With r²SCAN, we obtain for Ba₂LaTaO₆ (space group R-3) (biaxial ε∥ = -2.4%, (10-10) plane) a min. optical phonon freq. at Γ (imag. as negative) of 76.36 1/cm.
With LDA, we obtain for HfZrGe₂O₈ (space group I-4) a hole effective mass mh* harmonically averaged over directions of 3.378 m₀, a G_VRH of 98.65 GPa, an aggregate Young's modulus Y (VRH) of 261.4 GPa, a max. Γ phonon freq. (computed cell) of 804.4 1/cm, a mixing energy relative to ZrGeO₄ and HfGeO₄ in the I41/a structure of 0.136 meV per atom and a Hill-averaged Poisson ratio of 0.325.
Calculations on BeZn₂S₃ (space group Imm2) with PET-MAD-S 1.6 (machine-learned potential) yield a V/N of 18 A^3/atom.
Calculations on MgCu₅ (space group P6/mmm) with GGA-PBEsol (remark: without LO-TO splitting) yield a top zone-centre optical mode of 330 1/cm.
Calculations on aluminium tantalate (space group Cmmm) (lattice fixed to that of GaTaO₄) with HSE yield a computed bandgap of 3.5 eV.
With HSE, we obtain for ilmenite-type zinc metastannate (under uniaxial strain of +1.2% in the [0001] direction) an a of 5.281 Å, a c-axis lattice parameter of 14.29 Å, a density of 6.702 g cm⁻³, a mean nearest-neighbour distance of 2.035 Å, a shortest O–neighbor distance in the first coordination shell of 2.034 Å and a longest center-to-vertex distance in the O coordination polyhedron of 2.321 Å. When unstrained ZnSnO3 (ilmenite, R-3) is measured, a = 5.284, c = 14.091 Å (powder X-ray diffraction).
With GGA-PBEsol, we obtain for β-HgS (space group F-43m) (+1% biaxial strain in the (001) plane) (remark: without LO-TO splitting) a top zone-centre optical mode of 172 1/cm. When HgS (F-43m) is measured, the highest zone-centre phonon is 177 cm⁻¹ (film, optical spectra).
Calculations on beta1-Cu₃Al (space group Fm-3m) (biaxial ε∥ = +1%, (111) plane) with EAM (force field) (remark: without LO-TO splitting) yield a top zone-centre optical mode of 270 1/cm.
With HSE, we obtain for Ir₃PtAl₄ (space group Pmmm) a min. optical phonon freq. at Γ (imag. as negative) of 89.02 1/cm.
Calculations on Nb₅MoC₃N₃ (space group P3m1) with TPSS yield a ΔHf of -0.8 eV/atom.
With r²SCAN, we obtain for Sc₂SbSe (space group P4/mmm) a 300 K lattice-scattering resistivity in the basal plane of 38.17 μΩ cm, an e-ph resistivity at 300 K (I ∥ c) of 30.32 μΩ cm, a λep of 0.420 and a mean free path of electrons at 300 K of 5.227 nm.
With HSE06+D3(BJ), we obtain for TaHfSe₄ (space group P2/m) a V/N of 22 A^3/atom.
Calculations on Ba2SrLa3Ca6 (space group I4mm) (+3% biaxial strain in the (110) plane) with CHGNet 0.3.0 (machine-learned potential) yield a min. optical phonon freq. at Γ (imag. as negative) of 35.01 1/cm.
With PBEsol+DMFT, we obtain for Ta₂NiAl₃ (space group P6₃/mmc) a highest long-lived on-site d-electron moment in the paramagnetic (PM) phase of 0.029 μB, a max. d-shell μ_inst of 0.990 μB and a m*/m_band of 1.066.
Calculations on CsRbAuCl (space group F-43m) with OFR2 yield a ΔHf of -1.1 eV/atom.
With GGA-PBEsol, we obtain for In2Al5N4As3 (space group Cm) (on the lattice of In2Ga5N4As3) (remark: without LO-TO splitting) a top zone-centre optical mode of 663 1/cm.
With r2SCAN+D3(BJ), we obtain for Au₂BrI (space group P-42₁m) (at 2 gigapascals) a min. optical phonon freq. at Γ (imag. as negative) of 24.35 1/cm.
Calculations on TlCdRhBr₆ (space group P312) with GGA-PBEsol yield a C13 of 13.88 GPa, a C33 of 18.09 GPa, a C44 of 8.44 GPa, a Hill-averaged Poisson ratio of 0.338, a longitudinal wave velocity of the polycrystalline aggregate of 2.339 km s⁻¹ and an isotropic aggregate VS of 1.157 km s⁻¹.
Calculations on MgZn7S2O6 (space group P3m1) with GGA-PBEsol yield a V/N of 13 A^3/atom.
With r²SCAN, we obtain for GaAl₂N₃ (space group P6₃mc) (biaxial ε∥ = -1%, (0001) plane) a V/N of 11 A^3/atom.
Calculations on Cs2Ag2ZrS3Se (space group P1) with HSE yield a computed bandgap of 3.0 eV.
Calculations on Mg₃O₂Se (space group Immm) with r²SCAN yield a V/N of 13 A^3/atom.
With PBEsol+DMFT, we obtain for Ti₂Si (space group I4/mcm) a highest long-lived on-site d-electron moment in the paramagnetic (PM) phase of 0.078 μB, a max. d-shell μ_inst of 1.645 μB and a m*/m_band of 1.169.
With HSE12, we obtain for MgGaAlSeS2Te (space group P1) a V/N of 26 A^3/atom.
With PBEsol+SOC, we obtain for Si₄GeSn₃ (space group Cm) (under uniaxial strain of -1% in the [100] direction) an electronic density of states near the Fermi level (within about 0.2 eV) of 0.043 states/eV per atom.
Calculations on Au₂Cd₃ (space group R-3m) with MS0 yield a V/N of 19 A^3/atom.
With GGA-PBEsol, we obtain for Zn₂ScGa₃O₈ (space group R-3m) a C13 of 111.9 GPa, a C33 of 308.1 GPa, a C44 of 66.90 GPa, a Hill-averaged Poisson ratio of 0.313, a longitudinal wave velocity of the polycrystalline aggregate of 6.998 km s⁻¹ and an isotropic aggregate VS of 3.653 km s⁻¹.
Calculations on MnInAl (space group P4₂/mmc) with HSE (remark: not the ground state; doubtful) yield a C44 of 44.21 GPa, a Hill-averaged Poisson ratio of 0.240, a longitudinal wave velocity of the polycrystalline aggregate of 4.229 km s⁻¹, an isotropic aggregate VS of 2.474 km s⁻¹ and an elastic Debye temperature θD of 295.5 K.
With PBEsol+DMFT, we obtain for Fe₂Pd₃Ag (space group P4/mmm) a highest long-lived on-site d-electron moment in the paramagnetic (PM) phase of 2.853 μB and a max. d-shell μ_inst of 2.979 μB.
With PET-OMat-S (machine-learned potential), we obtain for LiScAuGa (space group F-43m) a min. optical phonon freq. at Γ (imag. as negative) of 136.8 1/cm, an orientation-averaged phonon thermal conductivity at 300 K of 5.027 W m⁻¹ K⁻¹ and an average lattice thermal conductivity of the isotopically pure crystal at 300 K of 5.071 W m⁻¹ K⁻¹.
With GGA-PBEsol, we obtain for MgHgTe₂ (space group I-42d) (at 2 gigapascals) (remark: without LO-TO splitting) a top zone-centre optical mode of 273 1/cm.
Calculations on Y2Zr4Pt5Rh (space group I4/mmm) with HSE yield a computed bandgap of 0.0 eV.